PET-OMat-S (machine-learned potential) run on MgZrCo2 (space group Fm-3m), +3% biaxial strain parallel to (110) finished: mean atomic volume = 15.2 Å^3/atom
rev-vdW-DF2 run on Pb8SiC7 (space group P3m1), at p = 2 GPa finished: mean atomic volume = 18.9 Å^3/atom
r2SCAN+D3(BJ) run on HfZrMoS6 (space group P312) (remark: doubtful: the cells may be in different spin or electronic states, so their differences needn't come from the stated change) finished: mean atomic volume = 20.5 Å^3/atom
GGA-PBEsol run on Mg4Sn2STe5 (space group P3m1) finished: mean atomic volume = 26.3 Å^3/atom
r²SCAN run on Ta2As2P (space group Cm) finished: mean atomic volume = 18.3 Å^3/atom
MACE-MPA-0 (machine-learned potential) run on Mn2RuGa (space group P4/mmm), at 8 GPa (remark: doubtful: it relaxed to a cell whose proportions differ from the given one's by over 8%) finished: mean atomic volume = 13.0 Å^3/atom
GGA-PBEsol run on La3Cu2 (space group I4/mmm) finished: mean atomic volume = 25.0 Å^3/atom
GGA-PBEsol run on Pb2SiGe2 (space group Cm) finished: mean atomic volume = 28.4 Å^3/atom
PET-OMat-S (machine-learned potential) run on LaAg2Si2 (space group I4/mmm) finished: mean atomic volume = 19.9 Å^3/atom [observed: volume 19.63 Å³/atom (diffraction)]
MACE-MPA-0+D3(BJ) (machine-learned potential) run on Au2ZnSiSe4 (space group Pmn2_1) finished: mean atomic volume = 23.1 Å^3/atom
r²SCAN run on TaMo6 (space group R-3m) finished: mean atomic volume = 15.9 Å^3/atom
r²SCAN run on ordered In0.5Al0.5Te (space group I4/mcm), I4/mcm before relaxation finished: mean atomic volume = 31.3 Å^3/atom